First-principles data

| Crystal | Symmetry | experimental value | Theory | Remark | Result |
|---|---|---|---|---|---|
| DyBi2O4I | P4/mmm | - | HSE06 | 4f levels left out | calculated minimum vertical gap between the valence and conduction bands 2.67 eV |
| ZnIn2As2I2 | Pmn2_1 | - | HSE06 | - | calculated minimum vertical gap between the valence and conduction bands 0.90 eV |
| BaGeAs2O6 | R-3 | - | HSE06 | - | calculated minimum vertical gap between the valence and conduction bands 4.08 eV; mass density 5.25 g/cc |
| CdAsP | P4_122 | - | HSE06 | - | calculated minimum vertical gap between the valence and conduction bands 1.17 eV |
| InGaSe2S | Cmc21 | - | HSE06 | - | calculated minimum vertical gap between the valence and conduction bands 1.81 eV |
| AsP | P3m1 | AsP (alloy, Cmce): band gap = 0.23 eV (FTIR absorption) | HSE06 | - | calculated minimum vertical gap between the valence and conduction bands 2.43 eV; calculated band gap with SOC 0.95 eV |
| AgAlGe2As4 | I-4 | - | HSE06 | - | calculated minimum vertical gap between the valence and conduction bands 0.59 eV; calculated band gap with SOC 0.50 eV |
| LuCl3 (lutetium chloride) | R-3c | - | HSE06 | - | calculated minimum vertical gap between the valence and conduction bands 6.45 eV |
| KNaSb2Se4 | P1 | - | HSE06 | - | calculated minimum vertical gap between the valence and conduction bands 1.77 eV; calculated band gap with SOC 1.63 eV |
| Cs2(NO3)Cl | Pnma | - | r2SCAN+rVV10 | - | calculated minimum vertical gap between the valence and conduction bands 4.02 eV |
| Mg2Ti3O8 | P31c | - | r2SCANh | - | calculated minimum vertical gap between the valence and conduction bands 4.38 eV; mass density 3.76 g/cc; energy relative to the most stable decomposition products 49 meV per atom |
| Ba2MnTiO6 | Fm-3m | - | r2SCAN+U | - | calculated minimum vertical gap between the valence and conduction bands 1.74 eV |